Computed values

Q: What does r2SCAN meta-GGA give for Co$_{2}$Cu$_{2}$Al$_{3}$ (space group #107)?
A: The lattice constant a is 2.913 Å, the lattice constant c is 19.74 Å, the density is 6.463 g/cm³ and the mean distance to the nearest neighbour is 2.462 Å.

Task: estimate the r2SCAN meta-GGA result for Mn$_{2}$Ga$_{5}$ (space group #127) ((001) biaxial strain, ε = -1.5%).
Answer: lattice constant a 8.667 Å, lattice constant c 2.705 Å, density 7.494 g/cm³, mean distance to the nearest neighbour 2.596 Å, shortest distance from Mn to its first shell of neighbours 2.581 Å and longest distance from Mn to its first shell of neighbours 2.705 Å
Experimentally, unstrained Mn2Ga5 (P4/mbm) has a = 8.859, c = 2.709 Å (293 K, diffraction).

Q: What does GGA-PBEsol give for Mo$_{6}$Co (space group #166) (at 1.5 gigapascals)?
A: The lattice constant a is 4.365 Å, the lattice constant c is 18.65 Å, the density is 10.28 g/cm³, the mean distance to the nearest neighbour is 2.621 Å and the mean distance from the Mo site to its 8 nearest neighbours is 2.670 Å.

Task: estimate the rVV10 result for C$_{5}$H$_{5}$BrNO$_{4}$Re (space group #2) (at 2 gigapascals).
Answer: lattice constant a 7.908 Å, lattice constant b 10.28 Å, lattice constant c 10.67 Å, density 3.575 g/cm³, mean distance to the nearest neighbour 1.342 Å and shortest distance from Br to its first shell of neighbours 1.898 Å

Task: estimate the GGA-PBEsol result for MnNi2In3 (space group P4/mmm) (at 1.5 GPa).
Answer: lattice constant a 3.048 Å, lattice constant c 9.879 Å, density 9.353 g/cm³, mean distance to the nearest neighbour 2.692 Å, shortest distance from In to its first shell of neighbours 2.669 Å and longest distance from In to its first shell of neighbours 3.164 Å

Task: estimate the HSE06 hybrid DFT result for zinc silicon phosphide (ZnSiP$_{2}$) (space group #33) (+0.75% axial strain in the [100] direction).
Answer: lattice constant a 6.515 Å, lattice constant b 7.579 Å, lattice constant c 6.202 Å, density 3.371 g/cm³, mean distance to the nearest neighbour 2.275 Å and shortest distance from Si to its first shell of neighbours 2.235 Å
Measurements on unstrained ZnSiP2 (I-42d) find a density of 3.39 g/cm³ (X-ray).

Task: estimate the r2SCAN meta-GGA result for Mg$_{2}$Ni$_{3}$Si Laves phase.
Answer: lattice constant a 4.947 Å, lattice constant c 10.97 Å, density 5.418 g/cm³ and mean distance to the nearest neighbour 2.443 Å
When Mg2Ni3Si (R-3m) is measured, a = 5.004, c = 11.089 Å.

Q: What does rev-vdW-DF2 give for GST124 (GeSb$_{2}$Te$_{4}$) (space group #160) (+1.2% axial strain in the [11$\bar{2}$0] direction)?
A: The lattice constant a is 4.250 Å, the lattice constant c is 42.44 Å, the density is 6.156 g/cm³, the mean distance to the nearest neighbour is 2.984 Å, the shortest distance from Sb to its first shell of neighbours is 3.005 Å and the longest distance from Sb to its first shell of neighbours is 3.195 Å.
As measured, unstrained GeSb2Te4 (stable, layered, R-3m) has a density of 6.467 g/cm³ (calculated from lattice parameters).

Q: What does r2SCAN meta-GGA give for AuTaF$_{6}$ (space group #148)?
A: The lattice constant a is 5.051 Å, the lattice constant c is 17.41 Å, the density is 6.371 g/cm³ and the mean distance to the nearest neighbour is 1.987 Å.

Q: What does HSE06 hybrid DFT give for BeHg$_{3}$S$_{4}$ (space group #215) (at 2 gigapascals)?
A: The lattice constant a is 5.593 Å, the density is 7.014 g/cm³, the mean distance to the nearest neighbour is 2.277 Å, the shortest distance from Be to its first shell of neighbours is 2.121 Å, the longest distance from Be to its first shell of neighbours is 2.121 Å and the change in volume is -2.758 %.

Task: estimate the r2SCAN meta-GGA result for Sn4Ge2Se3Te3 (space group P2/m) (+0.5% biaxial strain in the (001) plane).
Answer: lattice constant a 7.422 Å, lattice constant b 4.305 Å, lattice constant c 10.51 Å, density 6.133 g/cm³, mean distance to the nearest neighbour 2.983 Å and shortest distance from Sn to its first shell of neighbours 2.998 Å

Q: What does HSE06 hybrid DFT give for BaTiAs2O8 (space group P-3) (+1.5% biaxial strain in the (0001) plane)?
A: The lattice constant a is 5.219 Å, the lattice constant c is 7.591 Å, the density is 4.294 g/cm³, the mean distance to the nearest neighbour is 1.816 Å, the shortest distance from O to its first shell of neighbours is 1.660 Å and the longest distance from O to its first shell of neighbours is 1.935 Å.